Boltzmann equation in r2SCAN, with Ge's mass set to 24.3 predicts that magnesium metagermanate ilmenite (temperature: 300, grain: 20, mass of: Ge, mass: 24.3) has an average lattice thermal conductivity at 300 K (BTE, r2SCAN) with the atomic mass of one element changed of 21.54 W m⁻¹ K⁻¹, a phonon thermal conductivity κ_ph in the highest-κ direction at 300 K, from the Boltzmann equation with r2SCAN and a modified mass for one element of 23.09 W m⁻¹ K⁻¹, a κ_lat along the lowest-conductivity axis (T = 300 K, BTE, r²SCAN, mass of one atomic species changed) of 18.44 W m⁻¹ K⁻¹, a lattice thermal conductivity anisotropy κ_max/κ_min at 300 K with one element's mass changed (BTE, r2SCAN) of 1.25, a mean phonon thermal conductivity of the isotopically pure crystal at 300 K from the Boltzmann transport equation in r2SCAN, with the mass of one element altered of 22.02 W m⁻¹ K⁻¹ and a mean phonon Γ/ω at 300 K (r2SCAN BTE, atomic mass of one species altered) of 0.99 %.

r2SCAN+U, with independent particles gives MoO₆Rh₂ in P4₂/mnm, #136 a film k at 365 nm of 1.42 and a n_film(365 nm) of 2.45.

Boltzmann equation in r2SCAN+rVV10 predicts that Ag₂BeGeTe₄ in I4̄, #82 (temperature: 300) has an orientation-averaged phonon thermal conductivity at 300 K from r²SCAN Boltzmann transport calculations of 1.54 W m⁻¹ K⁻¹, a r2SCAN BTE phonon thermal conductivity κ_ph in the direction of poorest heat conduction at 300 K of 1.34 W m⁻¹ K⁻¹, a κ_L,max/κ_L,min at 300 K (r2SCAN, BTE) of 1.22, a mean relative phonon linewidth at 300 K (BTE, r2SCAN) of 2.91 % and a wave-like tunneling fraction of the lattice thermal conductivity at 300 K from the Boltzmann transport equation with r2SCAN of 5.34 %.

PBEsol gives the (001) facet of Co₂InP in Pmmn, #59 (spin-restricted) a γ_surf of 1.29 J/m2.

r2SCAN+rVV10 predicts that HgMg₃Se₄ in P4̄3m, #215 has a magnetic moment of 0.00 Bohr magnetons per atom.

r2SCAN+rVV10 gives the (101) facet of XeF₂ (xenon difluoride) in I4/mmm, #139 a γ_surf of 0.17 J/m2.

r²SCAN predicts that ZnO (zinc oxide) in F4̄3m, #216 has an atomic volume of 11.8 Å³/atom. When ZnO (P63mc) is measured, the volume is 11.90 Å³/atom (298 K, diffraction).

r2SCAN with spin-orbit coupling predicts that BeCdTe₄Zn₂ in P4̄m2, #115 has a r2SCAN valence-band split-off energy of 0.828 eV, a VB-edge spin splitting Δ_v from r2SCAN of 0.000 meV, a r2SCAN k-linear spin-splitting coefficient at the VBM of 0.07 eV Å, a relative weight of the Rashba component in the r2SCAN valence-band-edge spin texture of 0.00 % and a CBM spin splitting (r2SCAN) of 0.000 meV.

r²SCAN gives double perovskite Ba2MgWO6 in Fm-3m a calculated minimum vertical gap between the valence and conduction bands of 3.38 eV.

r²SCAN gives Ag7O8(SO4) in F-43m a formation energy of -0.40 eV atom⁻¹.

r²SCAN predicts that Ti2TaWC4 in R-3m has a calculated density of 10.14 g/cm³, an energy relative to competing phases of 67 meV/atom, a cohesive energy (E_coh) of 7.66 eV atom⁻¹ and a density of states at the Fermi energy of 0.33 per eV per atom.

Boltzmann equation in r2SCAN+U predicts that NiO₄Zn₂ in P4₁22, #91 (temperature: 300) has a directionally averaged κ_L at 300 K (BTE, r2SCAN+U) of 14.43 W m⁻¹ K⁻¹, a r2SCAN+U BTE phonon thermal conductivity κ_ph in the direction of poorest heat conduction at 300 K of 13.78 W m⁻¹ K⁻¹, a κ_L,max/κ_L,min at 300 K from the r²SCAN+U phonon BTE of 1.14, a r2SCAN+U average phonon linewidth-to-frequency ratio at 300 K of 1.4 % and a relative coherence contribution to the lattice thermal conductivity at 300 K (r2SCAN+U) of 3 %.

r2SCAN+rVV10 predicts that the (100) surface of Na5Ge2Se5 in P-1 has a γ_surf of 0.41 J/m2.

r²SCAN gives the (011̄2) facet of BiInO₃ (bismuth indate) in R3c, #161 a γ_surf of 0.75 J/m2.

r²SCAN predicts that BeIr₂Ti in Fm3̄m, #225 has a calculated E_gap of 0.00 eV.

r²SCAN gives Mo₄O₈Si in F4̄3m, #216 (temperature: 300) a c-axis phonon thermal conductivity κ_ph at T = 300 K (Boltzmann transport equation, r²SCAN meta-GGA) of 31.25 W m⁻¹ K⁻¹.